DFT results

crystal; symmetry; system; theory; theoretical band-gap energy [eV]; lab value
ordered Ba0.75Ca0.25; Fm-3m; -; rMS-RPBEl; 0.0; -
NaZnAsO4; I-4; -; LDA; 3.0; -
Mn2CoZn; P4mm; at 10 GPa; HSE06; 0.0; -
CoRhO4; P2/m; -; r²SCAN+D3(BJ); 0.0; -
Ta3Mo; Cmcm; -; BLYP; 0.0; -
SnPbSi6; P-42m; on the lattice of SnGeSi6; HSE06; 0.2; -
Ba2ZrGeO6; Fm-3m; -; HSE06; 5.7; -
pyroxene-type BiGaO3; -; +0.75% biaxial strain in the (010) plane; LMBJ; 3.3; -
Pd2Si3; P6_3/mmc; -; LDA; 0.0; -
ordered Sb2Te2.75S0.25; Pm; -; HSE06+D3(BJ); 0.7; -
zincblende aluminum arsenide; F-43m; +1.2% shear strain between [001] and [110]; HSE06; 2.1; unstrained AlAs (zinc blende, F-43m): band gap = 2.2 eV (300 K)
1T-hafnium disulfide; P-3m1; +1.5% biaxial strain in the (0001) plane; B3PW91; 2.4; unstrained HfS2 (P-3m1): band gap = 2.0 eV (indirect)
wurtzite-derived zinc silicon nitride; -; +1% biaxial strain in the (001) plane, other dimensions held; HISS; 5.6; -
CsY2TlTe4; P-6m2; -; HSE06; 1.7; -
chromium dinitride; P6_3/mmc; -; r²SCAN0; 1.4; -
indium sulfide; C2/m; -; HSE06; 1.8; In2S3 (β, I41/amd): band gap = 2.1 eV (indirect)
4H-gallium selenide; -; -; GW (G0W0 from PBEsol); 1.8; GaSe (P63mc): band gap = 2.3 eV (film, 3 layers, 77 K, scanning tunnelling spectroscopy)
BaMgTl2Cl6; R-3; on the lattice of SrMgTl2Cl6; LDA; 3.5; -
ordered Na0.5Li0.5SnBr3; R3; -; HSE06; 3.6; -
ZrPdAl2; Cmcm; -; AM05; 0.0; -
AuIn3As2Te2; P-4m2; at 6 GPa; HISS; 0.6; -
TiMoRuPt; Pmmm; -; HSE12s+SOC; 0.0; -
Mg6La4LiAg; Fmm2; -; r²SCAN+SOC; 0.0; -
PbZnSnS3; P3m1; -; PBEsol; 0.0; -